chalcopyrite AgGaS2, under uniaxial strain of -1.5% in the [001] direction / GGA-PBEsol (remark: without LO-TO splitting) / highest zone-center phonon frequency: 355 cm⁻¹ [experimental value: unstrained AgGaS2 (I-42d): highest zone-centre phonon 368 cm⁻¹ (a transverse E mode)]
SrAg2Se2 in I4/mmm / LDA (remark: doubtful) / hole mass (harmonic mean over directions): 0.779 m_e
HfAuSn in F-43m / HISS+SOC / density of states within about 0.2 eV of the Fermi level: 0.501 states/eV per atom / mean Fermi velocity: 5.849 10⁵ m/s
Ag3Al5 in P-6m2 / EAM (force field) / bulk modulus: 101 GPa
Ca4AuZn in P4/mmm / HSE / density of states within about 0.2 eV of the Fermi level: 0.687 states/eV per atom
La2O in P63mc / MS-PBEl / volume: 26 Å³ per atom
BaVN3 in Cmcm, at 16 GPa / PET-MAD-S 1.6 (machine-learned potential) / lowest optical phonon at the zone centre (negative if imaginary): -124.5 cm⁻¹
NaMnSe2 in I-4m2 / SCAN+rVV10 / volume: 23 Å³ per atom
HfMoS3Te in P3m1 / r2SCAN+SOC / density of states within about 0.2 eV of the Fermi level: 0.505 states/eV per atom
Ti3Ni2Zn3 in P-62m / HSE / density of states within about 0.2 eV of the Fermi level: 0.571 states/eV per atom
NbRh in P4/mmm / r²SCAN / density of states within about 0.2 eV of the Fermi level: 0.783 states/eV per atom / mean Fermi velocity: 6.374 10⁵ m/s
Pt4GeSi in P4/mmm / MACE-MPA-0 (machine-learned potential) / elastic constant C44: 49.42 GPa / Poisson's ratio (Hill average): 0.411 / longitudinal speed of sound in a polycrystal: 3.742 km/s / transverse speed of sound in a polycrystal: 1.457 km/s / elastic Debye temperature: 194.0 K